{"formula": "ordered Hf0.5Ti0.5Si0.5Ge0.5O4", "sg": "Imm2, orthorhombic", "xc": "DFT-PBEsol", "hole mass (harmonic mean over directions) [m_e]": 1.686}
{"formula": "BaY2FeO5", "sg": "P4/mbm, tetragonal", "xc": "PBE+U", "net magnetic moment [μB/atom]": 0.4}
{"formula": "AgSn2AsBr2", "sg": "P-6m2", "xc": "DFT-PBEsol", "density of states within about 0.2 eV of the Fermi level [states/eV per atom]": 0.132}
{"formula": "RuRh2Ni3Al6", "sg": "Pmm2, orthorhombic", "xc": "SevenNet-0 (machine-learned potential)", "volume [Å³/atom]": 13}
{"formula": "hafnium disulphide", "case": "2D form, biaxially strained in plane by +1.5%", "xc": "MS2", "mean electron effective mass [m_e]": 0.48}
{"formula": "CdCoS2", "sg": "R3m, rhombohedral", "xc": "PET-OMat-S (machine-learned potential)", "remark": "without LO-TO splitting", "highest zone-center phonon frequency [cm-1]": 326}
{"formula": "TlSe-type InGaSe2", "sg": "I4/mcm", "case": "-3% biaxial strain in the (100) plane", "xc": "DFT-PBE", "volume [Å³/atom]": 26}
{"formula": "dhcp copper", "case": "+1% [11-20] uniaxial strain", "xc": "EAM (force field)", "lowest optical phonon at the zone centre (negative if imaginary) [cm⁻¹]": 74.52}
{"formula": "ordered GeS0.5Se0.25Te0.25", "sg": "Pm, monoclinic", "case": "+1% biaxial strain parallel to (001)", "xc": "PBE0@PBE", "calculated band gap [eV]": 1.8}
{"formula": "BiSbSeTe2", "case": "2D form", "xc": "PET-MAD-S 1.6 (machine-learned potential)", "formation energy [eV/atom]": -0.3}
{"formula": "NiBi2", "sg": "C2/m, monoclinic", "xc": "DFT-PBE", "volume [Å³/atom]": 24}
{"formula": "ScInO3", "sg": "Pm-3m, cubic", "xc": "revPBE", "density of states within about 0.2 eV of the Fermi level [states/eV per atom]": 0.537, "shear modulus (Hill average) [GPa]": 40.91, "Young's modulus (Hill average) [GPa]": 110.0, "elastic constant C11 [GPa]": 220.1, "elastic constant C12 [GPa]": 67.57, "elastic constant C44 [GPa]": 26.24}
{"formula": "nickel(II) selenide", "case": "2D form", "xc": "DFT (LDA)", "calculated band gap [eV]": 0.0}
{"formula": "FeNi7", "sg": "C2/m, monoclinic", "xc": "EAM (force field)", "lowest optical phonon at the zone centre (negative if imaginary) [cm⁻¹]": 131.2}
{"formula": "PtPdCo2Si4", "sg": "Pm, monoclinic", "case": "-2% [010] uniaxial strain", "xc": "optB88-vdW", "density of states at the Fermi level [states/eV per atom]": 0.290}
{"formula": "Mn6ZnGeC2", "sg": "P4/mmm, tetragonal", "xc": "DFT-PBEsol", "density of states within about 0.2 eV of the Fermi level [states/eV per atom]": 0.761, "spin polarisation near the Fermi level [%]": -43.43, "largest spin moment on one atom [μB]": 2.185}
{"formula": "MgAl2CGe", "sg": "P3m1, trigonal", "xc": "PET-OMAD-S (machine-learned potential)", "formation energy [eV/atom]": 0.1}
{"formula": "Hf3TiS8", "case": "sheet, -1% biaxial strain in its plane", "xc": "DFT-r2SCAN", "electron affinity [eV]": 5.6}
{"formula": "ordered Sc0.6In0.2Al0.2N", "sg": "R3m, rhombohedral", "xc": "DFT (LDA)", "calculated smallest direct gap [eV]": 1.546}
{"formula": "MgGeO3", "sg": "Cm", "xc": "rigid-ion Morse (force field)", "volume [Å³/atom]": 11, "observed": "MgGeO3 (C2/c): volume = 10.88 Å³/atom (293 K, diffraction)"}
{"formula": "L12 trinickel silicide", "xc": "DFT-PBEsol", "remark": "doubtful", "density of states within about 0.2 eV of the Fermi level [states/eV per atom]": 0.452}
{"formula": "PdPtP", "sg": "P-62m, hexagonal", "xc": "DFT (LDA)", "density of states within about 0.2 eV of the Fermi level [states/eV per atom]": 0.574}
{"formula": "ordered GeS0.25Se0.5Te0.25", "sg": "Pm, monoclinic", "case": "-2.25% [010] uniaxial strain", "xc": "rev-vdW-DF2", "calculated band gap [eV]": 0.4}
{"formula": "ordered In0.75Ga0.25P", "sg": "Pmmm, orthorhombic", "xc": "DFT-PBEsol", "volume [Å³/atom]": 20}